Calculated properties

DFT-PBEsol gives Sr2TiPbO6 in I4/m (remark: doubtful) a hole effective mass (harmonic mean over directions) of 2.282 m₀.

Experimentally, GeO2 (phase not stated) has a formation enthalpy of -535 kJ/mol. DFT-PBEsol predicts that germania in I-4m2 has a heat of formation of -1.60 eV atom⁻¹.

DFT (LDA) gives AlBNSb in Pmm2 (at 4.5 GPa) (remark: doubtful: the cells may differ in a second way, such as a distortion that only some of them made, so their differences needn't come from the stated change) a DOS near E_F (about ±0.2 eV) of 0.270 states/eV per atom.

DFT-PBEsol predicts that La2ScAlO6 in I4/m ((100) biaxial strain, ε = +1.5%) has a c-axis lattice parameter of 7.970 Å, a calculated density of 6.132 g/cc, an average nearest-neighbor distance of 2.045 Å, a smallest first-neighbour distance of scandium of 2.069 Å, a longest Sc bond length in the first coordination shell of 2.082 Å and an out-of-plane strain ε_⊥ for the (100) orientation of -1.123 %.

DFT-PBE predicts that GaAlSe3 in Imma has a DOS near E_F (about ±0.2 eV) of 0.203 states/eV per atom.

DFT-PBEsol gives dicobalt germanide in Pnma ((010) biaxial strain, ε = +2%) a longest Co bond length in the first coordination shell of 2.817 Å and an out-of-plane strain ε_⊥ for the (010) orientation of -1.834 %.

WC gives Ti2NbN3 in Immm ((001) biaxial strain, ε = +2.25%) a DOS near E_F (about ±0.2 eV) of 0.435 states/eV per atom.

DFT-PBEsol predicts that W2IrPt in Pmm2 has a bulk modulus K of 349 GPa.

In the lab, unstrained La2O3 (P-3m1) shows a highest zone-centre phonon of 408 cm⁻¹ (single crystal, Raman spectroscopy). DFT-PBE gives lanthana in P-3m1 ((10-10) biaxial strain, ε = +2.4%) (remark: without LO-TO splitting) a highest Γ-point phonon frequency of 426 cm⁻¹.

GLLB-SC predicts that Na2Hf3Cl8 in R3m (remark: doubtful) has an average electron effective mass of 3.09 m₀.

DFT-PBE gives ZrCd2 in I4/mmm a cell volume per atom of 21.5 Å^3/atom.

DFT (LDA) predicts that W2Mo2S3Se5 in P3m1 ((0001) biaxial strain, ε = -2%) has an average electron effective mass of 0.49 m₀.